tetragonal Ti₂Fe (I4/mmm, No. 139); r2SCAN; formation energy from the elements -0.10 eV per atom
GdSnO (P4/nmm), neutral Gd vacancy, 24-atom cell, from the pure elements; MACE-MPA-0 (machine-learned potential); energy of formation 5.57 eV
rhombohedral zinc(II) oxide (ZnO) (R3m, No. 160), (11-20) slab, d_slab = 9.7 Å; HISS; valence band maximum below the vacuum level 7.45 eV; vs measured: ZnO (P63mc): ionisation energy = 7.92 eV
hexagonal scandium monosulfide (ScS) (P6₃/mmc, No. 194), (10-10) slab, d_slab = 12.3 Å; SCAN+rVV10; calculated E_gap 0.00 eV; vs measured: bulk ScS (Fm-3m): band gap = 0 eV (a metal, no gap)
trigonal V₃Mo₅N₈ (P-3m1, No. 164), Vac_Mo⁰ defect (site 3 of 3), 32-atom simulation cell, with respect to the elemental phases; GAM (remark: doubtful: it includes the strain energy of another functional's geometry); energy of formation 0.10 eV
TaNb3Ru5Co (Cm); PET-OMat-S (machine-learned potential); formation energy from the elements -0.21 eV per atom
monoclinic ZrW₆B₇ (C2/c, No. 15), dopants far apart; PBEsol; density of states N(E) averaged over approximately E_F ± 0.4 eV 0.356 states/eV per atom
monoclinic In₃AlAs₄ (Pm, No. 6), Zn_Al defect (site 1 of 2), substitution level 1/4; r2SCAN (remark: doubtful); substitution energy 1.08 eV